First-principles data

In the lab, Ag (P63/mmc) shows a volume of 17.81 Å³/atom (diffraction). hcp silver (P63/mmc) was studied in SCC-DFTB (tight binding), where its volume equals 19.3 Å³/atom.
Within PET-MAD-S 1.6 (machine-learned potential), Ti4CN2 (I4/mmm) is found to have a volume of 11.0 Å³/atom.
MgScB4 (Pmmm) was studied in DFT (LDA), where its volume equals 9.4 Å³/atom.
Cs3NaF4 (Pm-3m) was studied in DFT-PBEsol, where its volume equals 24.3 Å³/atom.